Simulation summary

We ran HSE06 on zincospiroffite (Zn2Te3O8) and found that its calculated least direct gap is 4.75 eV and its calculated band gap with spin-orbit coupling is 4.72 eV. In experiments on it, the band gap is 3.75 eV (single crystal, optical absorption).